Simulation summary

We ran PBE on pre-perovskite PbTiO₃ in I4/m ([001] axis strained uniaxially by +2%) and found that its mh* (harmonic average over directions) is 1.190 m_0, its strain energy per atom is 2.566 meV atom⁻¹ and its uniaxial tensile stress (negative in compression) is 2.710 GPa.
We ran PBE on CoNiGe2 in Pmc21 (+1% biaxial strain in the (100) plane) and found that its electronic density of states near the Fermi level (within about 0.2 eV) is 0.397 states/eV per atom, its strain energy per atom is 1.136 meV atom⁻¹ and its direction-averaged in-plane stress σip (positive for tension) is 1.040 GPa.
When Ca₃In in Fm3̄m (-2% (001) biaxial strain) is calculated with PBEsol, the V/N is 31 Å^3/atom.
When YZrFe2Co2 in Imm2 is calculated with PBEsol, the calculated bandgap is 0.0 eV.
When ordered Si₀.₅Ge₀.₅ in P3m1 (pressure: 4 GPa) is calculated with PBE, the V/N is 21 Å^3/atom.
We ran PBE+D3(BJ) on Ba₆N₂PSb in P4/mmm (remark: doubtful: it includes the strain energy of another functional's geometry) and found that its formation energy is -0.8 eV per atom.
We ran PBEsol on CsGeBrI₂ in Cm and found that its bulk elastic modulus is 14 GPa.
We ran PBE+D3(BJ) on In₃TeSeS in Cm ((100) biaxial strain, ε∥ = +2%, ε⊥ = 0) and found that its effective mass of electrons is 0.10 m_0.
We ran HSE06@PBE on GaAl3N4 in P-4m2 (at 10 GPa) and found that its calculated direct band gap is 4.671 eV. In the lab, Al0.75Ga0.25N (alloy, wurtzite, P63mc) shows a band gap of 5.25 eV (film, 300 K, deep-UV photoluminescence).
We ran PBEsol on K₂SnO₃ in Pnma (+4.5% (100) biaxial strain) and found that its maximum distance from K to its first-shell neighbors is 3.197 Å and its perpendicular strain ε⊥ along the (100) normal is -1.422 %.
When wurtzite MgO in P6₃mc ([11̄00]–[0001] shear strain: +3.6%) is calculated with r2SCAN+D4, the effective mass of electrons is 0.37 m_0.
When IrPtGe₂ in Pmn2₁ (pressure: 6 GPa) is calculated with LDA, the electronic density of states near the Fermi level (within about 0.2 eV) is 0.149 states/eV per atom.